Calculated properties

formula & space group & system & theory & remark & theoretical band gap [eV] & experimental value \\
\hline
orthorhombic ScHf$_{2}$N$_{3}$ & Immm & - & DFT (r2SCAN) & - & 0.0 & - \\
monoclinic HgZnTe$_{2}$ & Cm & - & HSE06@PBE & - & 0.9 & - \\
PdCrSb2 & - & (10-10) film, about 7 Å thick, with P for the outermost Sb & DFT (PBE) & - & 0.0 & - \\
GeSiO4 & I41md & (110) surface, 8.6 Å film & DFT-LDA & - & 2.9 & - \\
orthorhombic Al$_{3}$As$_{2}$Sb & Imm2 & - & hybrid DFT (HSE06) & - & 1.8 & - \\
monoclinic In$_{4}$SbPAs$_{2}$ & Pm & - & HSEsol & doubtful: the step to a band edge, which was taken from another method's bands, may not hold here & 0.0 & - \\
cubic Co$_{3}$TiN & Pm$\bar{3}$m & - & DFT-LDA & - & 0.0 & - \\
orthorhombic Ta$_{2}$O$_{5}$ & Cmmm & (010)-oriented surface, film thickness 13.1 Å & HSE06@PBE & - & 2.8 & bulk Ta2O5 (phase not stated): band gap = 3.9 eV \\
rock salt RbF & - & (001)-oriented surface, film thickness 23.0 Å & DFT (PBE) & - & 4.9 & bulk RbF (rock salt, Fm-3m): band gap = 10.3 eV (mostly low-temperature values) \\
monoclinic AlGa$_{3}$N$_{4}$ & Cm & (010)-oriented surface, film thickness 4.8 Å & HSE06@PBE & - & 2.6 & Al0.25Ga0.75N (alloy): optical gap = 4.2 eV (film, nanostructure, 10 K, approximate absorption edge, waveguide layer in GaN quantum dot heterostructure, photoluminescence excitation) \\
tetragonal B$_{2}$PSb & P$\bar{4}$m2 & - & DFT (PBEsol) & - & 0.5 & - \\
cubic In$_{3}$AlAs$_{4}$ & P$\bar{4}$3m & - & HSE03 & - & 0.6 & - \\
rhombohedral CdPbSSe & R3m & - & DFT (PBEsol) & - & 0.6 & - \\
trigonal VSe$_{2}$ & P$\bar{3}$m1 & isolated sheet, 4-layer slab & DFT (PBE) & not the ground state & 0.0 & - \\
W2Mo2S5Se3 & Cm & sheet, 2 layers & HSE06@PBE & - & 1.7 & - \\
orthorhombic SnGeO$_{4}$ & Cmmm & (010)-oriented surface, film thickness 16.4 Å & HSE06@PBE & - & 2.4 & - \\
monoclinic Ga$_{3}$AlAs$_{4}$ & Cm & (010)-oriented surface, film thickness 6.0 Å & DFT (PBEsol) & - & 0.9 & Ga0.75Al0.25As (alloy, F-43m): band gap = 1.81 eV (film, 300 K, direct, reflectivity) \\
MgCdSSe & R3m & (11-20) surface, 6.2 Å film & hybrid DFT (HSE06) & - & 3.2 & - \\
orthorhombic Ti$_{3}$HfS$_{8}$ & Cmmm & - & DFT (PBEsol) & - & 0.0 & - \\
monoclinic PdRuSi$_{2}$ & P2$_{1}$ & - & hybrid DFT (HSE06) & - & 0.0 & - \\
cubic Al$_{4}$AsP$_{3}$ & P$\bar{4}$3m & - & GW (G0W0@PBE) & - & 1.9 & - \\
diamond cubic Si & Fd-3m & (111) surface, 12.6 Å film, hydrogen-capped & DFT (PBEsol) & - & 0.9 & bulk Si (diamond structure, Fd-3m): band gap = 1.12 eV \\
cubic BN & F$\bar{4}$3m & - & DFT (PBEsol) & - & 4.3 & band gap = 6.4 eV (zincblende, 300 K) \\
B20 PtAl & P2$_{1}$3 & - & revPBE & - & 0.0 & band gap = 0 eV (a metal, no gap) \\